formula; symmetry; system; observed; functional; volume [Å³ per atom]
calcium chloride (CaCl2); P4_2/mnm, no. 136; -; CaCl2 (Pnnm): volume = 28.09 Å³/atom (diffraction); DFT-PBE; 29.1
HgPaO2(PO4); P4/nmm, no. 129; no spin; -; DFT-r2SCAN; 21.4
Cs2WO3Te; C2/m; -; -; DFT-PBEsol; 29.6
NiRhPtGe; Fmmm, no. 69; -; -; DFT-r2SCAN; 13.4
Sc2MgSi2; P4/mbm, no. 127; -; -; DFT-r2SCAN; 18.6
Au4IrO4; I4/m, no. 87; -; -; DFT-r2SCAN; 23.4
NdAuSb; P6_3/mmc, no. 194; -; volume = 24.94 Å³/atom (295 K, diffraction); DFT-PBE; 26.2
BaPd4Ge4; I4/m, no. 87; -; -; DFT-r2SCAN; 19.9
perovskite bismuth indate; Pna2_1, no. 33; -; volume = 13.99 Å³/atom (diffraction); r²SCAN+rVV10; 13.9
magnesium sulfite (MgSO3); R-3, no. 148; -; -; vdW-DF3-opt2; 12.3
ZnIn2P2; P-6m2; -; -; r²SCAN+rVV10; 27.1
barium metatantalate (BaTa2O6); C2/m, no. 12; -; -; DFT-r2SCAN; 15.7
ordered Hf0.5Zr0.5N; R-3m, no. 166; -; -; DFT-r2SCAN; 11.8
Lu6MnGe2; P-62m, no. 189; -; -; DFT-r2SCAN; 23.7
Cs2SnP2; Ibam, no. 72; -; -; DFT-PBE; 38.6
chromium(II,III) fluoride (Cr2F5); C2/c, no. 15; -; volume = 12.87 Å³/atom (diffraction); r²SCAN+rVV10; 12.4
Sm4Pt7Al6; Im-3m; -; -; DFT-PBE; 18.9
MnRh3Si2; P2_1/m, no. 11; -; -; DFT-r2SCAN; 13.7
Ba2InS3Br; Ama2, no. 40; -; -; r²SCAN+rVV10; 31.2
Ti4NbAlTe2; C2/m, no. 12; -; -; DFT-r2SCAN; 17.8
NbBeAlH8; P-42m, no. 111; -; -; DFT-r2SCAN; 8.8
Sn3ICl5; Amm2, no. 38; -; -; optB86b-vdW; 27.8
RbPt4Tl; Cmmm; -; -; DFT-r2SCAN; 22.5
Cs4CdAs2; R-3m, no. 166; -; -; DFT-r2SCAN; 48.5